First-principles data

Sc2Zn2Ba3As2O5 (space group I4/mmm)
functional: DFT-HSE06
calculated minimum vertical gap between the valence and conduction bands: 1.18 eV
calculated SOC-corrected band gap: 1.06 eV
volumetric mass density: 5.74 g/cc
energy above the convex hull of competing phases: -37 meV per atom

B20 RuGe
functional: r²SCANh
calculated minimum vertical gap between the valence and conduction bands: 0.68 eV
calculated SOC-corrected band gap: 0.51 eV
volumetric mass density: 10.21 g/cc
energy above the convex hull of competing phases: -20 meV per atom
experimental value: band gap 0.15 eV (B20 cubic, ceramic, electrical resistivity)

Cs10As2S3 (space group P4/mmm)
functional: HSE06+D3
calculated minimum vertical gap between the valence and conduction bands: 0.96 eV
calculated SOC-corrected band gap: 0.64 eV
volumetric mass density: 4.34 g/cc
energy above the convex hull of competing phases: 133 meV per atom

CuTaO3 (space group C2/m)
functional: DFT-HSE06
calculated minimum vertical gap between the valence and conduction bands: 3.05 eV
calculated SOC-corrected band gap: 2.95 eV
volumetric mass density: 6.87 g/cc
energy above the convex hull of competing phases: 8 meV per atom
experimental value: CuTaO3 (R-3c): band gap 2.23 eV (powder, diffuse reflectance)

AgYBr4 (space group Cmmm)
functional: HSEsol
calculated minimum vertical gap between the valence and conduction bands: 3.30 eV
volumetric mass density: 4.58 g/cc
energy above the convex hull of competing phases: 33 meV per atom

SnPtTe (space group Pca2_1)
functional: DFT-HSE06
calculated minimum vertical gap between the valence and conduction bands: 0.37 eV
calculated SOC-corrected band gap: 0.15 eV

Al16Y6Gd6Si3O48 (space group R3)
functional: DFT-HSE06
calculated minimum vertical gap between the valence and conduction bands: 5.41 eV

Hf3Zr3Mo4N6S8Br4F2 (space group P1)
functional: DFT-HSE06
calculated minimum vertical gap between the valence and conduction bands: 2.24 eV

orthorhombic HfSrO3 (space group Pnma)
functional: DFT-HSE06
calculated minimum vertical gap between the valence and conduction bands: 5.86 eV
calculated SOC-corrected band gap: 5.76 eV
experimental value: HfSrO3 (Pnma): band gap 6.1 eV (film, spectroscopic ellipsometry)

Na2Zr7N10 (space group C2/m)
functional: DFT-r2SCAN
calculated minimum vertical gap between the valence and conduction bands: 1.89 eV

SrCu2GeSe4 (space group Ama2)
functional: DFT-HSE06
calculated minimum vertical gap between the valence and conduction bands: 1.85 eV

Ga2Al5Te10 (space group R3)
functional: DFT-HSE06
calculated minimum vertical gap between the valence and conduction bands: 1.83 eV
calculated SOC-corrected band gap: 1.71 eV

Be2HgSe3 (space group C222_1)
functional: r²SCAN+rVV10
calculated minimum vertical gap between the valence and conduction bands: 1.86 eV

X2 phase Y2SiO5
functional: DFT-HSE06
calculated minimum vertical gap between the valence and conduction bands: 6.50 eV
experimental value: optical gap 6.69 eV (8 K)

Heusler SnHfRu2
functional: DFT-HSE06
calculated minimum vertical gap between the valence and conduction bands: 0.39 eV
calculated SOC-corrected band gap: 0.33 eV

TiNaKGeO5 (space group P1)
functional: DFT-HSE06
calculated minimum vertical gap between the valence and conduction bands: 5.47 eV
calculated SOC-corrected band gap: 5.43 eV

sillenite-type Bi12GeO20
functional: DFT-HSE06
calculated minimum vertical gap between the valence and conduction bands: 3.97 eV
calculated SOC-corrected band gap: 3.28 eV
experimental value: band gap 3.2 eV

BiSrO3 (space group R-3)
functional: DFT-HSE06
calculated minimum vertical gap between the valence and conduction bands: 2.08 eV

HgAsP (space group R3m)
functional: DFT-HSE06
calculated minimum vertical gap between the valence and conduction bands: 1.57 eV
calculated SOC-corrected band gap: 0.79 eV

TaCsO3 (space group Pbcm)
functional: DFT-HSE06
calculated minimum vertical gap between the valence and conduction bands: 5.83 eV

MnAs2O6 (space group P-31m)
functional: DFT-HSE06
calculated minimum vertical gap between the valence and conduction bands: 3.76 eV

AgCO2 (space group P2_1/c)
functional: DFT-HSE06
calculated minimum vertical gap between the valence and conduction bands: 4.06 eV
calculated SOC-corrected band gap: 4.00 eV

COS (space group R3m)
functional: DFT-HSE06
calculated minimum vertical gap between the valence and conduction bands: 6.08 eV

ZrLa2CaO6 (space group Ibca)
functional: DFT-HSE06
calculated minimum vertical gap between the valence and conduction bands: 4.42 eV

MgCN2 (space group R-3m)
functional: r²SCAN0
calculated minimum vertical gap between the valence and conduction bands: 6.94 eV
volumetric mass density: 2.49 g/cc
energy above the convex hull of competing phases: -314 meV per atom

Nd3Sc2Ga3O12 (space group Ia-3d)
functional: DFT-HSE06
remark: 4f levels left out
calculated minimum vertical gap between the valence and conduction bands: 5.05 eV
calculated SOC-corrected band gap: 5.02 eV

GaNdSrO4 (space group P2_1/c)
functional: DFT-HSE06
remark: 4f levels left out
calculated minimum vertical gap between the valence and conduction bands: 5.43 eV
calculated SOC-corrected band gap: 5.42 eV

B29C14N29 (space group Cm)
functional: DFT-HSE06
calculated minimum vertical gap between the valence and conduction bands: 1.22 eV

Cd6(SH)S5Cl (space group P21/m)
functional: HSE06+D3
calculated minimum vertical gap between the valence and conduction bands: 2.47 eV
calculated SOC-corrected band gap: 2.46 eV
volumetric mass density: 4.53 g/cc
energy above the convex hull of competing phases: 20 meV per atom

TiTl2O3 (space group P2_1/m)
functional: DFT-HSE06
calculated minimum vertical gap between the valence and conduction bands: 2.18 eV
calculated SOC-corrected band gap: 2.10 eV

SnCs2O3 (space group Cmc2_1)
functional: DFT-HSE06
calculated minimum vertical gap between the valence and conduction bands: 3.87 eV
volumetric mass density: 4.68 g/cc

Sn2La2O7 (space group Fd-3m)
functional: DFT-HSE06
calculated minimum vertical gap between the valence and conduction bands: 4.48 eV
calculated SOC-corrected band gap: 4.46 eV
volumetric mass density: 6.80 g/cc
energy above the convex hull of competing phases: -112 meV per atom
experimental value: optical gap 3.93 eV (cubic, hydrothermal powder, 13 nm crystallites, from absorption edge, UV-vis diffuse reflectance), band gap 4.5 eV (pyrochlore)